Calculated properties

When the (100) facet of weissbergite (TlSbS2) (film 8.6 angstroms in thickness) is calculated with PET-MAD-S 1.6 (machine-learned potential), the surface energy per unit area is 0.28 J m⁻².

We ran HSE06 on In at the Hg position (site 8 of 8) in Hg8Cd2S5Se5 (#8) (sublattice concentration 1/16) and found that its calculated largest energy gap near the Fermi level is 0.273 eV and its calculated gap between the highest occupied and lowest unoccupied levels is 0.000 eV.

We ran PBEsol+DMFT on Co2MgAsP (#42) and found that its max. long-lived d moment (PM state) is 0.209 μ_B, its highest instantaneous on-site magnetic moment of the d electrons is 1.353 μ_B and its quasiparticle mass enhancement 1/Z is 1.379.

We ran r²SCAN on L12 FeNi3 and found that its V/N is 10.8 Å³/atom. As measured, it has a volume of 11.14 Å³/atom (diffraction).

We ran PBEsol+DMFT on Al at the Ru position in RuNi2CaO6 (#146) (sublattice concentration 1/4) and found that its max. long-lived d moment (PM state) is 2.438 μ_B and its highest instantaneous on-site magnetic moment of the d electrons is 2.742 μ_B.

When Lu at the Ta position in TaSi2 (#153) (sublattice concentration 1/9) is calculated with HSE06, the D(E) averaged from about 0.4 eV below to about 0.4 eV above E_F is 0.215 states/eV per atom.

When PtRh2 (#62) is calculated with r²SCAN, the lattice parameter a is 5.438 angstrom, the unit-cell parameter b is 3.853 angstrom, the cell length c is 8.155 angstrom, the volumetric mass density is 15.59 g/cm^3, the mean nearest-neighbour distance is 2.694 angstrom and the minimum atomic pair distance r_min is 2.690 angstrom.

We ran r²SCAN on a thin (10-10)-oriented layer of PtCo (thickness of about 9 Å, with substitution of the outermost Pt by Al) and found that its work function Φ is 4.97 eV.

When a neutral Zr antisite on the Hf site (site 1 of 3) in ZrHfCN (#156) (36-atom simulation cell, with respect to the elemental phases) is calculated with PET-OMAD-S (machine-learned potential), the formation enthalpy is 0.06 eV.

When a neutral Ca antisite on the Au site in Au2Mg2Ca (#123) (30-atom simulation cell, with respect to the elemental phases) is calculated with r²SCAN, the formation enthalpy is 2.07 eV.

We ran r²SCAN on ZrAs (Fm-3m) and found that its lattice parameter a is 5.461 angstrom, its volumetric mass density is 6.777 g/cm^3, its mean nearest-neighbour distance is 2.730 angstrom and its average bond length from As to its 6 closest atoms is 2.730 angstrom. Experimentally, it has a = 5.434 Å (B1).

When the (110) facet of Ni2CoFe2Mn (#123) (film 3.4 angstroms in thickness) is calculated with SOGGA, the D(E) averaged from about 0.2 eV below to about 0.2 eV above E_F is 1.144 states/eV per atom, the spin polarisation in the vicinity of the Fermi level is -47.36 % and the highest spin moment of any atom is 3.731 μ_B.